Computed values

Compound & Symmetry & Method & Magnetization M [μB per atom] & measured \\
\hline
SrVCoP2 & I-4m2 & MS-B86bl & 0.39 & - \\
O2 Pr2 Te1 & P$\bar{3}$m1, no. 164 & HSEsol & 0.80 & - \\
Fe2 Mn1 Sn1 & P4/mmm, no. 123 & r2SCAN meta-GGA & 0.89 & Fe2 Mn1 Sn1 (P63/mmc): saturation moment per atom 1.468 μB (polycrystal, 10 K) \\
CoCu & Pm-3m & optB86b-vdW & 0.72 & - \\